When In (I4/mmm) is measured, the volume is 26.02 Å³/atom (diffraction).
Q: What does PBEsol give for In (indium metal) (#194)?
A: The average volume per atom is 25.6 Å³/atom.

Q: What does PBE give for Pt$_3$PdBi$_7$Sb (#146)?
A: The average volume per atom is 26.2 Å³/atom.

Task: estimate the LDA result for SbP$_2$ (#11).
Answer: average volume per atom 20.0 Å³/atom

When Rb2Se (Fm-3m) is measured, the volume is 42.97 Å³/atom (diffraction).
Task: estimate the optB88-vdW result for antifluorite dirubidium selenide (#225).
Answer: average volume per atom 43.4 Å³/atom

Task: estimate the PBE result for Zn$_5$S$_2$Se$_2$Te (#119).
Answer: average volume per atom 23.2 Å³/atom

As measured, NbTe4 (P4/mcc) has a volume of 28.88 Å³/atom (diffraction).
Q: What does r²SCAN give for NbTe$_4$ (niobium tetratelluride) (#124)?
A: The average volume per atom is 30.2 Å³/atom.

Task: estimate the PBE result for SiGe (#62).
Answer: average volume per atom 22.0 Å³/atom

Q: What does PBE give for NiZnInSb (#156)?
A: The average volume per atom is 19.8 Å³/atom.